How well do first-principles methods describe C11H6ClMnO4S (P-1)?

### Volume
| source | value | notes |
|---|---|---|
| r2SCAN+rVV10 | 12.33 Å³/atom | calculated |
| expt. | 12.90 Å³/atom | 133 K, diffraction |